Calculated properties

At the linear response in r2SCAN level, Al6Zn3Ca2 (space group P-62m) shows an EPC constant λ of 0.31.

At the r2SCAN level, Nd2Ga2Se (space group R-3m) shows a phonon MFP at 50% of cumulative κL at 300 K from the Boltzmann transport equation with r2SCAN of 49.0 nm and a 4ph scattering rate Γ_4ph normalised by the total rate for heat-carrying modes at 300 K (BTE with r2SCAN force constants) of 6.9 %.

According to r2SCAN+rVV10, Mg3TeSe2 (space group Cc) has a formation energy of -1.3 eV per atom.

According to an optimally tuned hybrid (PBE-based), CuMg2Ca2As3 (space group P6_3/mmc) has a tuned fraction of short-range exact exchange of 27.6 % and a second central moment of the Wannier function used in the tuning procedure of 3.55 Å².

At the r2SCAN level, PdCa2Ge3 (space group P6/mmm) shows a net spin moment of 0.0 μB/atom.

At the HSE06 level, LaGaTe2 (space group Pmc21) shows a calculated electronic band gap of 0.0 eV.

At the Boltzmann equation in the hybrid HSE06 level, Ge3P4 (space group P-43m) (temperature: 300) shows an average lattice thermal conductivity at 300 K from the Boltzmann transport equation (HSE06) of 24.74 W m-1 K-1, a LTC in the most thermally resistive direction at 300 K from the phonon Boltzmann equation at the HSE06 level of 24.74 W m-1 K-1, a lattice thermal conductivity anisotropy ratio κ_max/κ_min at 300 K (BTE, HSE06) of 1.00, an average phonon linewidth-to-frequency ratio at 300 K from the Boltzmann transport equation with HSE06 of 0.28 % and a wave-like tunneling fraction of κL at 300 K from the Boltzmann transport equation with HSE06 of 0.53 %.

At the r2SCAN level, CdAg2SiTe2Se2 (space group P1) (temperature: 300) shows a lattice thermal conductivity along [001] at 300 K obtained by solving the BTE with r2SCAN force constants of 0.57 W m-1 K-1.

According to r2SCAN+rVV10, the ZnNaSb2 (103) surface (space group Pmmn) has a WF of 4.4 eV.

At the HSE06, on the structure from r2SCAN, of the electrons alone, at long wavelengths level, V3Sc2O8 (space group C2) shows an index of refraction of 2.295 and a refractive index anisotropy (Δn) of 0.764.

At the r2SCAN level, the TaZnO3 (102) surface (space group P-1) shows a surface energy of 0.6 J m-2.

According to r2SCAN+rVV10, Hg4Se3S (space group P-43m) has a ρ_calc of 7.91 g/cm3, a signed distance to the hull of all other phases (positive above) of 32 meV atom⁻¹, a cohesive energy (E_coh) of 1.99 eV per atom and a DOS at EF of 0.01 per eV per atom.

At the r2SCAN level, GaPtNi2 (space group P4/mmm) shows a ρ_calc of 12.70 g/cm3, a signed distance to the hull of all other phases (positive above) of -16 meV atom⁻¹, a cohesive energy (E_coh) of 4.85 eV per atom and a DOS at EF of 0.46 per eV per atom.

At the r2SCAN level, the Co2TaB2 (103) surface (space group I4/mmm) (no spin) shows a surface energy of 3.2 J m-2.

At the Boltzmann equation in r2SCAN+rVV10 level, Sn2Te3 (space group R-3m) shows a coherence fraction κC/(κP + κC) at 300 K from r2SCAN BTE calculations of 4.23 % and a mean relative phonon linewidth at 300 K (dispersion-corrected r2SCAN) of 1.9 %.

According to r2SCAN, Sn2TiO4 (space group P4_2/mbc) (gap: HSE06, wavelength: 589, thickness: 500) has a calculated Kane energy parameter of the lowest vertical band-to-band transition of 0.25 eV.

According to r2SCAN, Reuss's bound at 300 K, ZnMg3Se4 (space group P-43m) has a Reuss bulk modulus KR at 300 K (r2SCAN) of 51.6 GPa.

According to r2SCAN, Bi3AsTe6 (space group R3m) has a V/N of 35 A^3/atom.

At the r2SCAN level, AgCsO (space group I4/mmm) shows a clamped-ion permittivity ε∞ computed with the r2SCAN functional of 3.67.

According to r2SCAN+U, W2Y5O12 (space group C2/m) has a modulus of rigidity of 79 GPa and a Young modulus of 206 GPa.

According to r2SCAN, beta-PbO2 (space group P42/mnm) has a V/N of 14 A^3/atom. Measurements on it find a volume of 13.88 Å³/atom (diffraction).

At the a Pourbaix diagram (r2SCAN, with tabulated energies of ions and oxides) level, kesterite-type ZnAg2GeS4 (pH: 7) shows a Pourbaix decomposition energy at pH 7 and 1.23 V of 3.91 eV per atom, a mole fraction of constituent elements other than O and H leached or evolved as gas at 1.23 V, pH 7 of 100 % and a Pilling–Bedworth ratio for the O-containing solids formed at pH 7 and 1.23 V of 0.0.

At the r2SCAN level, Ni4YP2 (space group P4_2/mnm) shows a formation energy of -0.9 eV per atom.

According to r2SCAN, monoclinic strontium chromate(VI) has a net spin moment of 0.0 μB/atom.